DFT results

DFT-PBEsol predicts that ruthenia (I4_1/amd) has a V/N of 11.8 Å³/atom. In experiments on RuO2 (P42/mnm), the volume is 10.46 Å³/atom (diffraction).

MACE-MPA-0 (machine-learned potential) gives Pb6C5 (C2/m) a B0 of 71 GPa.

MACE-MPA-0 (machine-learned potential) predicts that copper(I) gallium oxide (R3m) (+2.25% uniaxial strain along [11-20], other dimensions held) has an E_strained − E_unstrained of 3.774 meV per atom and a σ (uniaxial, tension positive) of 4.230 GPa.

DFT-PBE predicts that GeSiN2O (Cc) (remark: without LO-TO splitting) has a maximum zone-center phonon frequency (no LO-TO splitting) of 962 cm^-1.